Calculated properties

Measurements on unstrained CrI2 (Cmc21) find a volume of 33.43 Å³/atom (diffraction). We ran PBE+D3(BJ) on CrI2 (space group P21) (+3% biaxial strain in the (010) plane) and found that its volume per atom is 32.6 Å3/atom. When tetragonal Cs2PbGeCl6 (space group P4/mmm, no. 123) is calculated with LDA, the theoretical band-gap energy is 1.28 eV. When trigonal GeSSe (space group P3m1, no. 156) is calculated with PBE+D3(BJ), the polycrystalline shear modulus in the Voigt-Reuss-Hill approximation is 22.30 GPa, the Hill-averaged Young's modulus is 56.37 GPa, the elastic modulus C11 is 128.2 GPa, the elastic modulus C12 is 42.61 GPa, the elastic modulus C13 is 17.91 GPa and the elastic modulus C33 is 32.81 GPa. We ran PBEsol+D3(BJ) on trigonal Se (space group P3121, no. 152) (under biaxial strain of +1.5% in the (0001) plane) and found that its lowest zone-centre optic mode frequency (negative when imaginary) is 139.5 1/cm. Experiment gives MnS2 (pyrite, Pa-3) an ordered moment of 5 μB (for Mn). We ran LDA on rhombohedral MnS2 (space group R-3m, no. 166) and found that its mean density of states in a window of roughly ±0.2 eV centred on EF is 0.473 states/eV per atom, its avg. Fermi velocity vF is 2.528 10⁵ m/s, its spin polarisation in the vicinity of the Fermi level is -16.65 % and its largest local magnetic moment (spin contribution) is 2.595 μ_B. When a sheet of BiSbI6 (under an in-plane biaxial strain of +0.8%) is calculated with HSE06, the theoretical band-gap energy is 2.91 eV. We ran r2SCAN+D3(BJ) on trigonal TiSSe (space group P-3m1, no. 164) and found that its volume per atom is 20.3 Å3/atom. When rhombohedral InAlO3 (space group R3m, no. 160) is calculated with PBE (remark: doubtful), the mean density of states in a window of roughly ±0.2 eV centred on EF is 0.134 states/eV per atom. We ran WC on orthorhombic MnCoTe2 (space group Pmma, no. 51) (under biaxial strain of -3% in the (001) plane) and found that its net spin moment is 0.52 μB per atom. Experimentally, In (I4/mmm) has a volume of 26.02 Å³/atom (diffraction). When In (space group Pm-3m) is calculated with RPBE+D3, the volume per atom is 29.1 Å3/atom. When trigonal AlMoN2 (space group P-3m1, no. 164) is calculated with revPBE, the formation energy per atom is -0.71 eV per atom. We ran PET-MAD-S 1.6 (machine-learned potential) on tetragonal Ba2SbI (space group P4/mmm, no. 123) and found that its polycrystalline shear modulus in the Voigt-Reuss-Hill approximation is 15.19 GPa, its Hill-averaged Young's modulus is 38.64 GPa, its elastic modulus C11 is 45.45 GPa, its elastic modulus C12 is 25.16 GPa, its elastic modulus C13 is 6.67 GPa and its elastic modulus C33 is 88.90 GPa. We ran PBE+U on rhombohedral MgB2CrO6 (space group R-3, no. 148) and found that its largest local magnetic moment (spin contribution) is 2.240 μ_B. When GeSi4C5 (space group I-4) is calculated with GLLB-SC, the theoretical direct gap Eg,dir is 3.214 eV. When orthorhombic AlTaO4 (space group Cmmm, no. 65) ([100]–[001] shear strain: +1.8%) is calculated with PBE, the mean nearest-neighbour (NN) spacing is 1.951 angstrom, the smallest first-neighbour distance of tantalum is 1.987 angstrom and the longest Ta–X distance (X = first-shell neighbor) is 2.001 angstrom. When hexagonal Ca3Ag3As2P (space group P-62c, no. 190) is calculated with PET-OMat-S+D3(BJ) (machine-learned potential), the incompressibility is 70 GPa. When tetragonal Ti2PdZn (space group P4/mmm, no. 123) (under biaxial strain of -3% in the (001) plane) is calculated with PBE, the theoretical band-gap energy is 0.00 eV. We ran PBEsol on GaAl2Sb3 (space group I-4m2) (+0.5% uniaxial strain along [001]) and found that its ⟨ε⊥⟩ is -0.164 %. When AgPd2AuSb2 (space group P3m1) is calculated with MS2 (remark: doubtful: it includes the strain energy of another functional's geometry), the formation energy per atom is -0.17 eV per atom. When Rb2TaNbO6 (space group P4/mmm) is calculated with LDA, the incompressibility is 209 GPa. We ran PET-OMat-S (machine-learned potential) on orthorhombic Li2Ag2Sn2Sb3As (space group Fmm2, no. 42) ((100) in-plane biaxial strain of -2.4%, no out-of-plane cell relaxation) and found that its strain energy per atom is 9.520 meV per atom and its average in-plane normal stress (+ tensile, − compressive) is -2.457 GPa. When tetragonal Ge2Si (space group I-4m2, no. 119) is calculated with PBEsol, the lowest zone-centre optic mode frequency (negative when imaginary) is 78.57 1/cm. When monoclinic CoAs2 (space group P21/c, no. 14) ([010]–[001] shear strain: +4.5%) is calculated with MACE-MPA-0 (machine-learned potential), the strain energy per atom is 11.20 meV per atom and the shear stress is 5.028 GPa. When orthorhombic La2Ti2O7 (space group Cmc21, no. 36) (under biaxial strain of -1% in the (010) plane) is calculated with PBEsol, the longest La–X distance (X = first-shell neighbor) is 3.017 angstrom and the strain perpendicular to the (010) plane is 0.784 %.